Computed values

Compound & Symmetry & System & Functional & Remark & Result & measured \\
\hline
ScVB$_{4}$ (scandium vanadium boride) & Pmmm & - & MACE-MPA-0 (machine-learned potential) & without LO-TO splitting & highest-frequency Γ mode without LO–TO splitting 911 cm^-1 & - \\
B1 LiH & - & - & PBE & - & mean clamped-ion dielectric constant 4.388 & electronic permittivity 3.6 (low temperature) \\
Mg-In compound MgIn$_{3}$ & P4/mmm & started as Cmmm & MS2 & doubtful & mean Fermi velocity ⟨v$_{F}$⟩ 9.315 10⁵ m/s & - \\
Ga$_{4}$PAsSb$_{2}$ & Cm & +1.6% biaxial strain in the (001) plane & PBE & doubtful: the gap is so narrow that the bands may be crossed or inverted & theoretical direct gap E$_{g}$,dir 0.145 eV & - \\
Ge$_{2}$SbGaS$_{5}$ & P3m1 & - & LDA & - & mean atomic volume 19 Å3/atom & - \\
SnGe2Si2 & Cm & +0.5% biaxial strain in the (001) plane & PBEsol & - & mean atomic volume 24 Å3/atom & - \\
SiZrCN & P4/mmm & - & PET-OMAD-S (machine-learned potential) & - & lowest Γ-point phonon frequency excluding acoustic modes (imaginary reported as negative) -263.2 cm^-1 & - \\
Hf-V compound Hf$_{2}$V & P-3m1 & +1% biaxial strain in the (0001) plane & r2SCAN & - & average DOS within approximately ±0.2 eV of the Fermi level 0.890 states/eV per atom & - \\
ordered Hf$_{0.25}$Ti$_{0.75}$O$_{2}$ & Immm & - & MACE-MPA-0 (machine-learned potential) & without LO-TO splitting & highest-frequency Γ mode without LO–TO splitting 766 cm^-1 & - \\
Ti$_{4}$CoNi$_{3}$Si$_{4}$ (titanium cobalt nickel silicide) & Pm & - & r2SCAN & - & average DOS within approximately ±0.4 eV of the Fermi level 0.604 states/eV per atom & - \\
Ga$_{2}$InBAs$_{4}$ & Pm & +1.2% biaxial strain in the (001) plane & r2SCAN & - & strain energy 3.247 meV/atom; mean in-plane stress (negative in compression) 1.959 GPa & - \\
ordered VSi$_{0.5}$Ge$_{1.5}$ & Amm2 & - & PET-OMat-S (machine-learned potential) & - & formation energy from the elements -0.2 eV per atom & - \\
Ga$_{3}$As$_{2}$Sb & Cm & - & r2SCAN & - & mass density 5.373 g/cm³; average nearest-neighbour interatomic distance 2.485 Å; lattice parameter a 21.40 Å; b lattice parameter 4.124 Å; c-axis length 7.141 Å; ∠(a, c) of the conventional cell 109.4 deg & - \\
V-Sn compound VSn$_{2}$ & Fddd & -0.8% uniaxial strain along [010] & PBEsol & - & mean atomic volume 20 Å3/atom & unstrained VSn2 (Fddd): volume 20.24 Å³/atom (diffraction) \\
Cr$_{6}$BSnSi & P-6 & - & PBEsol & - & formation energy from the elements -0.1 eV per atom & - \\
Si5C4Ge & Cm & - & PBEsol & doubtful: it includes the strain energy of another functional's geometry & formation energy from the elements 0.2 eV per atom & - \\
α-MoSi2 & I4/mmm & +1.6% uniaxial strain along [110] & PBE & - & mean atomic volume 14 Å3/atom & unstrained MoSi2 (I4/mmm): volume 13.42 Å³/atom (diffraction) \\
NaPF6 & R-3 & on the lattice of NaAsF6 & PBEsol & without LO-TO splitting & highest-frequency Γ mode without LO–TO splitting 804 cm^-1 & - \\
Al2AsSb & P3m1 & +2% uniaxial strain along [1-100] & LDA & doubtful: the gap is so narrow that the bands may be inverted & hole eff. mass (directional harmonic avg.) 0.238 m_e & - \\
NbZr3N4 & Cmmm & - & RPBE & - & average DOS within approximately ±0.2 eV of the Fermi level 0.395 states/eV per atom & - \\
VTe$_{2}$ (vanadium telluride) & - & isolated sheet, on the lattice of WTe2 & PBE & - & maximum local spin moment 1.010 Bohr magnetons & - \\
SnSTe & - & sheet & PBEsol+SOC & - & average DOS within approximately ±0.2 eV of the Fermi level 0.607 states/eV per atom & - \\
GeTiCSn & Pmm2 & on the lattice of GePbCSn & PBE & - & net magnetization 0.1 μB per atom & - \\
SnRuPb₂O₆ & C2/m & - & WC & - & average DOS within approximately ±0.2 eV of the Fermi level 0.446 states/eV per atom; spin polarisation in the vicinity of the Fermi level -93.88 %; maximum local spin moment 1.292 Bohr magnetons & - \\